Q: What does HSE06@PBE give for diamond cubic silicon(001) (H-capped slab of thickness 16.3 Å)?
A: The ionization energy is 5.19 eV.

In experiments on Ni3Fe (Pm-3m), the ordered moment is 2.97 μB (for Fe, neutron diffraction).
Q: What does PBEsol give for Ni3Fe in I4/mmm, tetragonal?
A: The density of states within about 0.2 eV of the Fermi level is 0.989 states/eV per atom, the mean Fermi velocity is 2.420 10⁵ m/s, the spin polarisation near the Fermi level is -67.18 % and the largest spin moment on one atom is 2.741 μB.

Task: estimate the MACE-MPA-0+D3(BJ) (machine-learned potential) result for yttrium substituting for magnesium (site 1 of 2) in MgZn2O3 in P3m1, trigonal (substituted fraction x = 1/6).
Answer: substitution energy -0.34 eV

Q: What does PBE+D3(BJ) give for bromine substituting for sulfur (site 1 of 2) in 4H-tin disulfide in P63mc, hexagonal (substituted fraction x = 1/16)?
A: The substitution energy is -0.02 eV.

Task: estimate the PBE+U result for wolframite-type nickel tungstate(001) (7.4 Å thick layer).
Answer: net magnetic moment 0.33 μB/atom

Q: What does LDA give for a two-dimensional structure of MgSiTe3 in R3m, rhombohedral (1 monolayer) (remark: doubtful)?
A: The work function is 5.08 eV.

Task: estimate the r²SCAN result for CsMgBr3 (cesium magnesium bromide) in R-3m, rhombohedral.
Answer: hole mass (harmonic mean over directions) 1.291 m_e

Q: What does SevenNet-0 (machine-learned potential) give for CoNiGeSi in Pmc21, orthorhombic?
A: The shear modulus (Hill average) is 41.88 GPa and the Young's modulus (Hill average) is 115.6 GPa.

Q: What does PBE give for the (010) surface of orthorhombic ZnSiN2 in Pna21 (9.5 Å film)?
A: The ionization energy is 6.04 eV.

Task: estimate the LDA result for a two-dimensional structure of PbSnSe2Te in R3m, rhombohedral (2 monolayers).
Answer: density of states within about 0.2 eV of the Fermi level 0.437 states/eV per atom

Q: What does PBEsol give for a (100) surface slab of GeO2 (germanium dioxide) (ca. 11 Å thick, outermost oxygen exchanged for sulfur)?
A: The mean distance to the nearest neighbour is 1.920 Å, the height between the outermost atoms is 11.88 Å and the distance from a replaced site to the nearest atom of the rest of the film is 2.178 Å.

Q: What does RPBE give for HfTi2SnO8 in Imm2?
A: The formation energy is -2.61 eV/atom.

Q: What does HSE06@PBE give for the (100) surface of SnGeO4 in Cmmm (9.7 Å film)?
A: The theoretical smallest direct gap is 2.139 eV.

Q: What does PBE give for WMoGeSi3 in P4mm, tetragonal?
A: The density of states within about 0.2 eV of the Fermi level is 0.116 states/eV per atom.

Q: What does PBEsol give for K2PtF6 (potassium hexafluoroplatinate(IV)) in P-3m1, trigonal?
A: The theoretical widest gap near the Fermi level is 2.607 eV and the theoretical gap between filled and empty levels is 2.607 eV.

Q: What does PBE give for the (001) surface of Cu2Sb-type MnAlGe in P4/nmm (11.7 Å film) (remark: doubtful: it includes the strain energy of another functional's geometry)?
A: The surface energy is 1.21 J/m2.

As measured, bulk MoRh (phase not stated) has a band gap of 0 eV (a metal, no gap).
Q: What does PBEsol give for the (11-20) surface of MoRh in P-6m2 (5.5 Å film)?
A: The theoretical band gap is 0.00 eV.

Task: estimate the r²SCAN result for Si2N2O in Cmc21.
Answer: theoretical widest gap near the Fermi level 5.607 eV and theoretical gap between filled and empty levels 5.607 eV

Task: estimate the rev-vdW-DF2 result for tellurium substituting for sulfur in Pd2Se3S in P21, monoclinic (substituted fraction x = 1/4).
Answer: substitution energy 0.26 eV

When bulk SiO2 (P42/mnm) is measured, the optical gap is 8.75 eV (single crystal, 290 K, optical absorption threshold).
Task: estimate the LAK result for the (100) surface plane of low cristobalite (silica) (7.6 Å thick layer).
Answer: theoretical smallest direct gap 6.398 eV

Measurements on LiAg (Pm-3m) find a volume of 15.90 Å³/atom (diffraction).
Task: estimate the MACE-MPA-0 (machine-learned potential) result for LiAg in R-3m, rhombohedral.
Answer: volume 16.1 Å³/atom

Q: What does PBEsol give for TiSnO4 in I-4m2, tetragonal?
A: The volume is 12.7 Å³/atom.

Experiment gives the (110) surface of AlSb (F-43m) an ionisation energy of 5.15 eV (single crystal, (110) face, photoelectric threshold).
Task: estimate the HSE06@PBE result for the (110) surface of AlSb in F-43m (10.9 Å film).
Answer: ionization energy 5.16 eV

Q: What does PBE+D3(BJ) give for MgZnSe2 in P3m1, trigonal?
A: The theoretical band gap is 1.66 eV.

Q: What does LDA give for a neutral oxygen-site vacancy in scheelite hafnium germanate (24-atom supercell, elemental reference states) (remark: doubtful: it includes the strain energy of another functional's geometry)?
A: The formation energy is 4.56 eV.

Q: What does r²SCAN give for BeHgZnTe3(010) in Cm, monoclinic (4.3 Å thick layer)?
A: The theoretical band gap is 2.15 eV.

Task: estimate the r²SCAN result for Sr2AuC(001) in Cmcm, orthorhombic (12.5 Å thick layer) (remark: doubtful: it includes the strain energy of another functional's geometry).
Answer: surface energy 0.54 J/m2

Task: estimate the PBEsol result for Ti2TaMo3(010) in Cmmm, orthorhombic (4.6 Å thick layer).
Answer: surface energy 2.58 J/m2

Q: What does PBEsol give for the (001) surface plane of SnF2 (stannous fluoride) in P41212, tetragonal (8.5 Å thick layer)?
A: The ionization energy is 5.95 eV.

Task: estimate the r²SCAN result for nitrogen substituting for carbon (site 2 of 3) in Sn2Si4C3Ge3 in P3m1, trigonal (16.7% N doping).
Answer: lattice constant a 3.679 Å, lattice constant c 18.07 Å, mean distance from the doped site to its nearest neighbour 1.816 Å and change in volume per atom 0.714 %

Task: estimate the r²SCAN result for the neutral nitrogen interstitial in C15 CaAl2 in Fd-3m, cubic (calculated in a cell of 24 atoms).
Answer: density of states within about 0.4 eV of the Fermi level 0.413 states/eV per atom

Q: What does optB88-vdW give for RuO2 in P42/mnm?
A: The density of states within about 0.4 eV of the Fermi level is 0.637 states/eV per atom.